As measured, ZnTe (F-43m) has a band gap of 2.26 eV.
Task: estimate the r2SCANh result for zinc telluride (ZnTe).
Answer: calculated largest energy gap near the Fermi level 2.350 eV and calculated occupied-unoccupied gap 2.350 eV